First-principles data

monoclinic SnSiO₄ in P2₁/c, no. 14, cell parameters taken from SnGeO₄
functional: PBE
mean distance to the nearest neighbour: 1.872 Å
mean distance from the Si site to its 6 nearest neighbours: 1.896 Å

monoclinic magnesium metagermanate (MgGeO₃) in C2/m, no. 12, -3% equibiaxial strain in (001)
functional: PBEsol
calculated smallest direct gap: 2.958 eV
measured: unstrained MgGeO3 (Pbca): optical gap = 5.68 eV (polycrystal, 295 K, diffuse reflectance)

tetragonal In₂GaAlP₄ in I4̄, no. 82, -2% equibiaxial strain in (100)
functional: PBEsol
volume: 22.2 Å³/atom

monoclinic IrPtGeSi in Pm, no. 6, +3.6% (001) biaxial strain, out-of-plane dimension fixed
functional: PBE
density of states within about 0.2 eV of the Fermi level: 0.182 states/eV per atom
energy relative to the unstrained cell: 47.79 meV/atom
mean in-plane stress, positive in tension: 12.45 GPa